Q: What does HSE06 give for Rb2AuBi [P6_3/mmc, #194]?
A: The calculated band-gap energy is 0.00 eV.

Task: estimate the HSE06 result for Ba2Ga3SiH3 [P3m1, #156].
Answer: calculated band-gap energy 0.00 eV

Task: estimate the r2SCANh result for LuBi2O4Br [P4/mmm].
Answer: calculated band-gap energy 2.48 eV

Q: What does HSE06 give for Ag3AuO2 [C2/m, #12]?
A: The calculated band-gap energy is 1.56 eV.

Task: estimate the HSE06 result for NaAsS2 [P21/c].
Answer: calculated band-gap energy 2.06 eV
As measured, it has a band gap of 2.23 eV.

Q: What does r2SCAN+U give for natrochalcite-type NaCo2Mo2O10H3?
A: The calculated band-gap energy is 3.20 eV.

Task: estimate the HSE06 result for Mg2CdAs2 [Pm, #6].
Answer: calculated band-gap energy 0.49 eV

Task: estimate the HSE06 result for Cs4I3Br [Pmm2, #25].
Answer: calculated band-gap energy 4.62 eV

Q: What does HSE06 give for Be2ThB2O7 [Pmn2_1, #31]?
A: The calculated band-gap energy is 6.52 eV.

Q: What does HSE06 give for Cs2NiAs2 [C2/m, #12]?
A: The calculated band-gap energy is 1.78 eV.

Task: estimate the r2SCAN result for SrB8O7N4 [P1].
Answer: calculated band-gap energy 4.42 eV

Q: What does r2SCAN give for Ti2Co4CdSn [R-3m, #166]?
A: The calculated band-gap energy is 0.00 eV.

Q: What does HSE06 give for AgF3 [R-3c, #167]?
A: The calculated band-gap energy is 2.15 eV.

Q: What does HSE06 give for K3Lu3Pt2S10 [Cm]?
A: The calculated band-gap energy is 2.16 eV.

Task: estimate the HSE06 result for LuY3S4I4 [Cmm2, #35].
Answer: calculated band-gap energy 3.50 eV

Q: What does HSE06 give for LiAsO2 [P2/c]?
A: The calculated band-gap energy is 5.13 eV.

Task: estimate the HSE06 result for CsAuCl4 [C2/c, #15].
Answer: calculated band-gap energy 3.02 eV

Q: What does HSE06 give for RbKBi2O4 [C2, #5]?
A: The calculated band-gap energy is 2.91 eV.

Q: What does r2SCAN give for RbAgF3 [I4/mcm]?
A: The calculated band-gap energy is 0.00 eV.

Task: estimate the HSE06 result for HgIBr [Cm, #8].
Answer: calculated band-gap energy 2.93 eV
In the lab, HgIBr (alloy, Cmc21) shows a band gap of 2.7 eV (approximate absorption edge from UV-vis diffuse reflectance).

Task: estimate the HSE06 result for KCd2Zn2Sb3 [P6_3/mmc, #194].
Answer: calculated band-gap energy 0.38 eV

Q: What does r2SCAN give for NaNbN2 [R-3m, #166]?
A: The calculated band-gap energy is 1.32 eV.

Q: What does r2SCAN give for NiSiSe [P213]?
A: The calculated band-gap energy is 0.18 eV.

Task: estimate the r2SCAN result for Ti2Ru4GaAs [P4/mmm, #123].
Answer: calculated band-gap energy 0.00 eV

Q: What does PBE0 give for Rb2LiAlF6 [Fm-3m, #225]?
A: The calculated band-gap energy is 10.53 eV.

Q: What does an optimally tuned hybrid with spin-orbit coupling give for Rb2CuTaS4 [C2, #5]?
A: The calculated band-gap energy is 4.11 eV.

Task: estimate the GW (G0W0 from HSE06) result for MgSe2 [Pnnm].
Answer: calculated band-gap energy 2.78 eV

Task: estimate the DD-r2SCANH result for B2O3 [C2, #5].
Answer: calculated band-gap energy 12.35 eV
When B2O3 (phase not stated) is measured, the band gap is 9.0 eV.

Q: What does PBE0 give for SrLa2Ga2O7 [I4mm, #107]?
A: The calculated band-gap energy is 5.47 eV.

Q: What does HSEsol give for KAu3S2 [P-3m1]?
A: The calculated band-gap energy is 2.23 eV.

Task: estimate the r2SCAN result for K2LiCuH6 [Fm-3m].
Answer: calculated band-gap energy 0.00 eV

Task: estimate the PBE0 result for SrTiF6 [R-3, #148].
Answer: calculated band-gap energy 7.49 eV